Compound; Symmetry; Case; Theory; Remark; Result; experiment
AlNbO₄ (aluminum orthoniobate); Pbcn; temp. 300 K; DFT (r2SCAN); -; "lattice heat conductivity 6.1 W/m·K; lattice thermal conductivity κl in the absence of isotopic disorder 6.1 W/m·K; lattice thermal conductivity of a polycrystal with 100 nm grains 5.0 W/m·K; thermal diffusivity of the lattice 2.1 mm²/s; CV/V 2.90 MJ/(m³ K); heat-capacity-weighted phonon–phonon linewidth in per cent of frequency 2.1"; AlNbO4 (C2/m): thermal conductivity 2 W/(m K) (polycrystal, 90.6% dense, 298 K, laser flash with DSC heat capacity)
InSrAs; Pnma; temp. 300 K; r2SCAN+rVV10; "metallic, and in good metals electrons carry most of the heat; the lattice part leaves out scattering by electrons, so may be too high"; "lattice heat conductivity 1.7 W/m·K; lattice thermal conductivity κl in the absence of isotopic disorder 1.7 W/m·K; lattice thermal conductivity of a polycrystal with 100 nm grains 1.3 W/m·K; thermal diffusivity of the lattice 1.2 mm²/s; CV/V 1.39 MJ/(m³ K); heat-capacity-weighted phonon–phonon linewidth in per cent of frequency 2.8"; -
alpha-quartz-type boron orthophosphate; -; temp. 300 K; DFT (r2SCAN); -; "lattice heat conductivity 14 W/m·K; lattice thermal conductivity κl in the absence of isotopic disorder 14 W/m·K; lattice thermal conductivity of a polycrystal with 100 nm grains 9.4 W/m·K; thermal diffusivity of the lattice 6.3 mm²/s; CV/V 2.28 MJ/(m³ K); heat-capacity-weighted phonon–phonon linewidth in per cent of frequency 1.1"; -
MnBa₂S₃; Pnma; temp. 300 K; r2SCAN+rVV10; -; "a-axis lattice thermal conductivity 2.2 W/m·K; lattice thermal conductivity along [010] 3.3 W/m·K; κL along c 1.9 W/m·K"; -
γ-CuMoO4; P-1; at 600 K; DFT (r2SCAN); -; "a-axis lattice thermal conductivity 2.1 W/m·K; lattice thermal conductivity along [010] 1.2 W/m·K; κL along c 1.5 W/m·K"; -
MgCaSrP₂; Cmc2₁; temp. 600 K; r2SCAN+rVV10; -; "lattice heat conductivity 1.8 W/m·K; lattice thermal conductivity κl in the absence of isotopic disorder 1.8 W/m·K; lattice thermal conductivity of a polycrystal with 100 nm grains 1.4 W/m·K; thermal diffusivity of the lattice 1.1 mm²/s; CV/V 1.64 MJ/(m³ K); heat-capacity-weighted phonon–phonon linewidth in per cent of frequency 3.5"; -
double perovskite neodymium magnesium titanate; -; temp. 600 K; DFT (r2SCAN); -; "lattice heat conductivity 3.0 W/m·K; lattice thermal conductivity κl in the absence of isotopic disorder 3.0 W/m·K; lattice thermal conductivity of a polycrystal with 100 nm grains 2.3 W/m·K; thermal diffusivity of the lattice 0.92 mm²/s; CV/V 3.24 MJ/(m³ K); heat-capacity-weighted phonon–phonon linewidth in per cent of frequency 5.7"; -
TiNF (titanium nitride fluoride); Pmmn; temp. 300 K; r2SCAN+rVV10; -; "a-axis lattice thermal conductivity 18 W/m·K; lattice thermal conductivity along [010] 11 W/m·K; κL along c 2.7 W/m·K"; -
SnCdSbAs; Cc; temp. 300 K; r2SCAN+rVV10; -; "lattice heat conductivity 5.0 W/m·K; lattice thermal conductivity κl in the absence of isotopic disorder 5.1 W/m·K; lattice thermal conductivity of a polycrystal with 100 nm grains 2.2 W/m·K; thermal diffusivity of the lattice 3.9 mm²/s; CV/V 1.28 MJ/(m³ K); heat-capacity-weighted phonon–phonon linewidth in per cent of frequency 1.8"; -
CaSrBa₂Te₄; P2/m; temp. 600 K; r2SCAN+rVV10; -; "lattice heat conductivity 2.1 W/m·K; lattice thermal conductivity κl in the absence of isotopic disorder 2.2 W/m·K; lattice thermal conductivity of a polycrystal with 100 nm grains 1.6 W/m·K; thermal diffusivity of the lattice 2.0 mm²/s; CV/V 1.07 MJ/(m³ K); heat-capacity-weighted phonon–phonon linewidth in per cent of frequency 3.3"; -
BaSb₂O₄; C2/m; temp. 300 K; r2SCAN+rVV10; -; "a-axis lattice thermal conductivity 0.92 W/m·K; lattice thermal conductivity along [010] 6.6 W/m·K; κL along c 1.4 W/m·K"; -
BaPdO2; Cmcm; at 600 K; DFT (r2SCAN); -; "lattice heat conductivity 3.5 W/m·K; lattice thermal conductivity κl in the absence of isotopic disorder 3.5 W/m·K; lattice thermal conductivity of a polycrystal with 100 nm grains 2.8 W/m·K; thermal diffusivity of the lattice 1.7 mm²/s; CV/V 2.08 MJ/(m³ K); heat-capacity-weighted phonon–phonon linewidth in per cent of frequency 5.1"; -
Li2SnF6; P42/mnm; at 300 K; DFT (r2SCAN); -; "a-axis lattice thermal conductivity 2.9 W/m·K; lattice thermal conductivity along [010] 2.9 W/m·K; κL along c 2.1 W/m·K"; -
AlZn₂AgS₄; I4̄2m; temp. 600 K; DFT (r2SCAN); -; "a-axis lattice thermal conductivity 2.0 W/m·K; lattice thermal conductivity along [010] 2.0 W/m·K; κL along c 1.5 W/m·K"; -
chalcopyrite BeGeN₂; -; temp. 300 K; DFT (r2SCAN); -; "a-axis lattice thermal conductivity 74 W/m·K; lattice thermal conductivity along [010] 74 W/m·K; κL along c 88 W/m·K"; -
BaGd2Sc2O7; P42/mnm; at 600 K; DFT (r2SCAN); -; "lattice heat conductivity 2.1 W/m·K; lattice thermal conductivity κl in the absence of isotopic disorder 2.1 W/m·K; lattice thermal conductivity of a polycrystal with 100 nm grains 1.8 W/m·K; thermal diffusivity of the lattice 0.75 mm²/s; CV/V 2.83 MJ/(m³ K); heat-capacity-weighted phonon–phonon linewidth in per cent of frequency 6.6"; -